Simulation summary

Formula & Symmetry & Case & expt. & Functional & Remark & Result \\
\hline
rock-salt SrTe & Fm-3m & - & smallest direct gap 3.6 eV (optical spectroscopy) & LAK & - & computed smallest valence-to-conduction band gap at the same k-point 3.032 eV \\
B2 NiAl & - & [110], [001] shear strain component = +3% & - & PBEsol & - & nearest-neighbor distance averaged over all atoms 2.447 Å; d_min(Al–first shell) 2.447 Å; maximum first-shell Al–neighbour separation r_max 2.518 Å \\
WCr3O8 & Pm, monoclinic & -0.5% isotropic strain within the (001) plane & - & PBE & - & maximum first-shell O–neighbour separation r_max 2.100 Å; lattice strain Δd/d0 of the (001) planes 0.382 % \\
Sn4S7Se & R3m & +1.2% biaxial strain in the (0001) plane & - & PBEsol & - & elastic strain energy 1.788 meV/atom; average of the two in-plane principal stresses (tension taken as positive) 1.052 GPa \\
Mg14ZnSb & P-6m2, hexagonal & - & - & r²SCAN & doubtful: the k-mesh, or the interpolation on it, may be too coarse & length of lattice vector a 6.303 Å; c lattice constant 10.13 Å \\
stishovite (SiO2) & P42/mnm, tetragonal & - & shear modulus 220 GPa (stishovite (rutile structure), 298 K, isotropic average), Young's modulus 536.2 GPa (stishovite), C11 453 GPa (stishovite (rutile structure), 298 K), C12 211 GPa (stishovite (rutile structure), 298 K), C13 192 GPa (single crystal, Brillouin scattering), C33 776 GPa (stishovite (rutile structure), 298 K) & SevenNet-0 (machine-learned potential) & - & Hill shear modulus 207.6 GPa; Hill-averaged Young's modulus 509.2 GPa; elastic constant C11 443.5 GPa; elastic constant C12 219.2 GPa; elastic constant C13 201.6 GPa; elastic constant C33 707.4 GPa \\
Sr2CaGa3Si3H3 & R3, rhombohedral & - & - & PET-OMat-S+D3(BJ) (machine-learned potential) & - & atomic volume 17.6 Å^3/atom \\
Ba2FeNbO6 & I4/mmm & - & - & PBEsol & - & magnetization M 0.49 μ_B/atom \\
In2GaSb3 & P3m1, trigonal & - & - & PET-OMAD-S (machine-learned potential) & without LO-TO splitting & top zone-centre optical mode 201 1/cm \\
CsTiBr3 & P63/mmc, hexagonal & +3% isotropic strain within the (0001) plane & - & r²SCAN & doubtful: the k-mesh, or the interpolation on it, may be too coarse & highest spin moment of any atom 1.131 μB \\
Ni4InGaSn2 & Pmmm, orthorhombic & - & - & r²SCAN & - & near-Fermi-level density of states (DOS, window half-width ≈ 0.2 eV) 0.298 states/eV per atom \\
Sr2HfTiO6 & I4/m, tetragonal & +1.2% isotropic strain within the (001) plane & - & PET-OMat-S (machine-learned potential) & - & elastic strain energy 3.334 meV/atom; average of the two in-plane principal stresses (tension taken as positive) 3.360 GPa \\